First-principles data

Calculations on tetragonal VKN2 in I-42d with r2SCAN yield a magnetic moment of 0.0 μB per atom. With r2SCANh, we obtain for tetragonal Al2CdGeN4 in I-4 a computed band gap of 3.1 eV. Calculations on monoclinic OsCrCa2O6 in P21/c (transition: Curie) with r2SCAN linear response yield a mean-field Curie temperature by linear response of 517 K, a Curie-Weiss temperature by linear response of -563 K and a magnon bandwidth by linear response of 112 meV. With HSE06, we obtain for cubic MoThCs2O6 in Fm-3m a computed least direct gap of 3.21 eV, a density of 7.25 g/cm³ and an energy above competing phases of 317 meV/atom. Calculations on thorite (ThSiO4) with PBE yield a volume of 14 Å³ per atom. As measured, it has a volume of 13.45 Å³/atom (diffraction). Calculations on Li3In2I5 in C2/m with r2SCAN+rVV10 yield a magnetic moment of 0.0 μB per atom. With r2SCAN, we obtain for ThCr2Si2-type Co2RbSe2 a density of 5.48 g/cm³, a cohesive energy of 3.65 eV/atom and a states at Fermi level of 0.45 per eV per atom. With r2SCAN, we obtain for trigonal SnLi2Cl6 in P-31c a Bader charge of Cl of -0.67 e. With r2SCAN, we obtain for tetragonal NbTaTi in P4/nmm a volume of 18 Å³ per atom. Calculations on rhombohedral CoF3 in R-3c with r2SCAN+rVV10 yield a density of 4.20 g/cm³, an energy above competing phases of -127 meV/atom and a cohesive energy of 4.09 eV/atom. Experimentally, it has a density of 3.88 g/cm³ (hexagonal) and a cohesive energy of 3.77 eV per atom (heats of formation). With r2SCAN+rVV10, we obtain for hexagonal AlCsF4 in P-62m a magnetic moment of 0.0 μB per atom. Calculations on Li4VO4F in P21 with G0W0@r2SCAN yield a computed excess of the least direct gap over the band gap by G0W0, before the exciton of 0.01 eV. With r2SCAN+D4, we obtain for hexagonal Bi3AgS5 in P63/mcm a computed least direct gap of 0.36 eV. In experiments on Bi3AgS5 (C2/m), the band gap is 0.6 eV (polycrystal, 295 K, diffuse reflectance absorption edge). Calculations on tetragonal SnZnNa2S4 (compare: mixture) with LDA against the same mixture yield an energy in LDA above the mixture of its competing phases of 59 meV per atom. With r2SCAN+rVV10, we obtain for TlIrTeCl2 in Pnma a formation energy of -0.8 eV per atom. With r2SCAN+rVV10, we obtain for hexagonal BiBO3 in P63mc a formation energy of -2.0 eV per atom. With r2SCAN, we obtain for tetragonal In5CoYb in P4/mmm a bulk modulus of 70 GPa. With r2SCAN, we obtain for orthorhombic V4SiB4 in Immm a formation energy of -0.7 eV per atom. With PBEsol, we obtain for Ta2CN in R-3m (compare: mixture) a volume in PBEsol of 10.80 Å³ per atom and a formation energy in PBEsol of -0.911 eV per atom. Calculations on rutile-type SiO2 with HSEsol yield a formation energy of -2.9 eV per atom. Measurements on it find a formation enthalpy of -3.0207 eV/atom (stishovite, 298 K). With r2SCAN+U, we obtain for monoclinic V2Li7F11 in C2/m a formation energy of -3.1 eV per atom. With r2SCAN+U, we obtain for rhombohedral LiAsF6 in R-3 a magnetic moment of 0.0 μB per atom. Calculations on antiperovskite Rb3AuO in Pm-3m with r2SCAN yield a density of 4.67 g/cm³, an energy above competing phases of 12 meV/atom and a cohesive energy of 2.45 eV/atom. Calculations on Ba6Zn5Al2Si7 in P3m1 with r2SCAN yield a volume of 26 Å³ per atom.